First-principles data

Crystal, Space group, System, Theory, Mean atomic volume [Å³ per atom], expt.
antiperovskite Mn4N, Pm-3m, -, HSE, 14, volume 11.57 Å³/atom (diffraction)
monoclinic Ca₃PF₃, "P2₁/m, #11", -, GGA-PBEsol, 20, -
rhombohedral MgZn₄S₄Se, "R3m, #160", -, r²SCAN, 21, -
monoclinic GaAlB₂N₄, "Pm, #6", "biaxial ε∥ = -3%, (010) plane", r²SCAN, 8, -
Mg2GeSi, Amm2, -, LDA, 18, -
Ca3IrC4, C2/m, -, r²SCAN, 16, -
cubic perovskite BaNbO3, Pm-3m, -, PET-OMAD-S (machine-learned potential), 14, volume 13.18 Å³/atom (diffraction)
orthorhombic Cu-Pd-Al compound CuPd₂Al₄, "Cmmm, #65", -, r2SCAN+SOC, 15, -
ScGaTe3, Cmc21, -, rVV10, 32, -
cubic Zr-V-W compound ZrV₄W, "F-43m, #216", -, GGA-PBEsol, 15, -
tetragonal CdInGaSnAs₄, "I-4, #82", -, PET-MAD-S 1.6 (machine-learned potential), 27, -
cubic MnZrF₆, -, "biaxial ε∥ = -1%, (001) plane", PET-OMat-S (machine-learned potential), 18, -
tetragonal Nb-Pt compound Nb₂Pt, "I4/mcm, #140", pressurized to 6 GPa, PET-MAD-S 1.6 (machine-learned potential), 17, -
In4N2AsSb, Pmm2, -, r²SCAN, 23, -
CdZn3Se3Te, Pmm2, -1.2% uniaxial strain along [010], PET-OMat-S (machine-learned potential), 26, -
rhombohedral SrThF₆ (strontium thorium fluoride), "R-3, #148", -, r2SCAN0, 25, -